high quartz (silica), +0.5% uniaxial strain along [11-20] by Tersoff (force field) → volume 14 Å^3/atom; vs observed: unstrained SiO2 (P6222): volume 13.23 Å³/atom (diffraction)
AgCuIn4 (I422), +2% uniaxial strain along [001] by vdW-DF-C09 → volume 21 Å^3/atom
LiBiSn2O6 (R3), at 6 GPa by PBEsol → volume 12 Å^3/atom
orthorhombic KLuHf2O6 (Pmm2, No. 25) by PBEsol → volume 14 Å^3/atom
cubic Y2CdSe4 (Fd-3m, No. 227) by LDA → volume 27 Å^3/atom
monoclinic PdNi3Si4 (Pm, No. 6), -1.5% biaxial strain in the (001) plane by GFN1-xTB (tight binding) (remark: doubtful: it relaxed to a cell whose proportions differ from the given one's by over 8%) → volume 14 Å^3/atom
cubic PdNiSi (F-43m, No. 216) by MACE-MPA-0 (machine-learned potential) → volume 15 Å^3/atom
Sr3ZrHf2O9 (P4/mmm), -1.5% biaxial strain in the (001) plane by PET-MAD-S 1.6 (machine-learned potential) → volume 14 Å^3/atom
Cu2CrNb2O8 (C2/c) by PBE+U → volume 11 Å^3/atom
YHfCoNi (Pmc21) by PBEsol → volume 17 Å^3/atom
Al3As2Sb (P3m1), -3% biaxial strain in the (11-20) plane by PBE → volume 25 Å^3/atom
InGaAl2NAs3 (Amm2) by MACE-MPA-0 (machine-learned potential) → volume 21 Å^3/atom
Pt4S3Se5 (P3m1), -2.4% biaxial strain in the (0001) plane by PBE+D3(BJ) → volume 19 Å^3/atom
tetragonal Sr2HfSnO6 (P4/mmm, No. 123) by SevenNet-l3i5 (machine-learned potential) → volume 14 Å^3/atom
orthorhombic ordered Si1.5Ge0.5C (Imm2, No. 44) by PET-OMat-S (machine-learned potential) → volume 13 Å^3/atom
rhombohedral ordered Cd0.4Zn0.6S (R3m, No. 160), +1.2% biaxial strain in the (0001) plane by PBEsol → volume 22 Å^3/atom
rhombohedral IrAl5 (R-3c, No. 167) by PBEsol → volume 15 Å^3/atom
LiRhIn2 (Fm-3m) by LDA → volume 16 Å^3/atom
rhombohedral Y2CO (R-3m, No. 166) by PBE → volume 15 Å^3/atom
rocksalt lead telluride by LDA → volume 33 Å^3/atom; vs observed: volume 33.73 Å³/atom (diffraction)
In2AsP (P3m1) by GFN1-xTB (tight binding) → volume 27 Å^3/atom
HfZrSnSe6 (P3m1) by PBE+D3(BJ) → volume 25 Å^3/atom
cubic perovskite calcium ruthenium trioxide by MACE-MPA-0 (machine-learned potential) → volume 12 Å^3/atom; vs observed: CaRuO3 (Pnma): volume 11.29 Å³/atom (diffraction)
orthorhombic titanium orthosilicate (TiSiO4) (Cmmm, No. 65), +2% uniaxial strain along [001] by MACE-MPA-0 (machine-learned potential) → volume 9 Å^3/atom
hexagonal Ru2B3 (P63/mmc, No. 194), -0.5% biaxial strain in the (0001) plane by PET-MAD-S 1.6 (machine-learned potential) → volume 9 Å^3/atom; vs observed: unstrained Ru2B3 (P63/mmc): volume 9.36 Å³/atom (diffraction)
trigonal TaSi5C6 (P3m1, No. 156) by GFN1-xTB (tight binding) → volume 12 Å^3/atom
Nb5MoN6 (P-6m2) by PBEsol → volume 11 Å^3/atom
monoclinic ordered WSe1.5S0.5 (Cm, No. 8) by GFN1-xTB (tight binding) → volume 18 Å^3/atom
Li2Cr3TeO8 (R-3m), +0.75% biaxial strain in the (10-10) plane by PBEsol → volume 11 Å^3/atom
monoclinic SnSi5 (C2/m, No. 12), +1.5% biaxial strain in the (100) plane by LDA → volume 22 Å^3/atom
tetragonal Rb2PbSnBr6 (P4/m, No. 83), at 4 GPa by SevenNet-l3i5 (machine-learned potential) → volume 34 Å^3/atom
GaSn (Imm2) by PBE → volume 24 Å^3/atom